First-principles data

Measurements on unstrained MnS (F-43m) find a volume of 21.95 Å³/atom (diffraction). According to SevenNet-0 (machine-learned potential), MnS (Cmc21) (+1% uniaxial strain along [001]) (remark: doubtful) has a V/N of 22.6 Å³ per atom.
At the PW91 level, Ge3Sn (Fm-3m, #225) (on the lattice of Ni3Sn) shows a DOS near E_F (about ±0.2 eV) of 0.420 states/eV per atom and a ⟨v_F⟩ of 14.61 10⁵ m/s.
According to PBEsol, MgSc2HfO6 (Imm2, #44) has an E_form of -3.31 eV per atom.
According to GFN1-xTB (tight binding), In3AlGa2P6 (P31m, #157) (+2% biaxial strain in the (0001) plane, other dimensions held) has a strain energy of 9.270 meV/atom and a mean in-plane normal stress in the tension-positive convention of 2.967 GPa.
At the PBE level, Cu4PdNiSn2 (Pmm2) (-1% biaxial strain in the (001) plane) shows a DOS near E_F (about ±0.2 eV) of 0.385 states/eV per atom.
At the PBE level, Mn3Co6In2Sb (P-3m1, #164) shows an E_form of 0.00 eV per atom.
According to PBE, CsLi3O2 (P-3m1) has an average electron effective mass of 0.49 m_0.
According to PBEsol, Sc2InBN4 (R-3m) has a V/N of 10.1 Å³ per atom.
According to GLLB-SC, Sn3S5Se (P3m1) (-0.75% biaxial strain in the (0001) plane) has a calculated band gap E_g of 1.45 eV.
According to PBEsol, ScBiFe2O6 (R3) has a DOS near E_F (about ±0.2 eV) of 0.510 states/eV per atom, a spin polarization ratio near the Fermi energy of -99.84 % and a largest on-site spin moment of 3.536 Bohr magnetons.
According to PBE, Ga5AlP6 (P3m1, #156) has an average electron effective mass of 0.17 m_0.
According to PBEsol, CdPt7 (Fm-3m, #225) has a calculated density of 20.00 g/cc, a mean nearest-neighbour distance of 2.789 angstrom, a unit-cell parameter a of 7.888 angstrom and a mean bond length between the Cd site and its 12 nearest neighbours of 2.789 angstrom.
According to PET-MAD-S 1.6 (machine-learned potential), ZrTaTi2Si4 (Pmmm) (remark: without LO-TO splitting) has an ω_max(Γ) of 388 1/cm.
According to SevenNet-l3i5 (machine-learned potential), In2AgCuCl8 (P-4, #81) (remark: doubtful: it relaxed to a cell whose proportions differ from the given one's by over 8%) has a softest optical mode frequency at q = 0 (negative if unstable) of 25.61 1/cm.
According to PBE, Ga3P2N (Cc, #9) (-0.8% uniaxial strain along [010]) has a strain energy of 0.572 meV/atom and a longitudinal stress in uniaxial tension (+) or compression (−) of -1.277 GPa.
According to r2SCAN, GeSc2Se2Te2 (I-4m2, #119) (+1.6% biaxial strain in the (001) plane) has a strain perpendicular to the (001) plane of -0.346 %.
According to rev-vdW-DF2, Si5C7 (Amm2, #38) has a DOS near E_F (about ±0.4 eV) of 0.245 states/eV per atom.
At the PBEsol level, GeSi7 (Cm) (at 2 GPa) shows a maximum distance from Si to its first-shell neighbors of 2.381 angstrom and a relative volume variation of -2.083 %.
According to HSE06@PBE, MgCdPb2O4 (Pm, #6) (+3.6% shear strain between [001] and [010]) has a calculated lowest direct band-gap energy E_dir of 3.110 eV.
Measurements on GaN (P63mc) find a volume of 11.52 Å³/atom (diffraction). At the MACE-MPA-0+D3(BJ) (machine-learned potential) level, GaN shows a V/N of 11.4 Å³ per atom.
At the revPBE level, Rb3K3Au2O2 (P-4m2) shows a calculated band gap E_g of 0.32 eV.
According to r2SCAN+rVV10, HfGeTi2S8 (Pmm2, #25) has a direction-averaged hole mass m_h (harmonic mean) of 0.414 m_0.
According to LDA, In5PAs4 (I-4, #82) has a calculated density of 5.578 g/cc, a mean nearest-neighbour distance of 2.573 angstrom, a unit-cell parameter a of 9.478 angstrom, a unit cell dimension c of 5.996 angstrom and a mean bond length between the In site and its 4 nearest neighbours of 2.596 angstrom.
Measurements on unstrained TiH2 (I4/mmm) find a volume of 7.25 Å³/atom (diffraction). At the PBEsol level, tetragonal TiH2 (+1.6% biaxial strain in the (001) plane) shows a V/N of 7.0 Å³ per atom.